Simulation summary

DFT-LDA gives Ru2CoNi (P-6m2) a net spin moment of 0.2 μB per atom.
DFT (PBEsol) predicts that dinickel boride (Ni2B) (Fm-3m) has an average volume per atom of 9 Å^3/atom. In experiments on Ni2B (I4/mcm), the volume is 8.82 Å³/atom (diffraction).
HSEsol gives the (010) surface of Ge2Bi2Se5 (Cm) (8.6 Å film) a theoretical electronic band gap of 0.7 eV.
HSE06 hybrid DFT gives neutral V_Ag in LaAgSeTe (R-3m) (32-atom cell) a theoretical largest energy gap near the Fermi level of 2.213 eV and a theoretical HOMO-LUMO gap of 0.000 eV.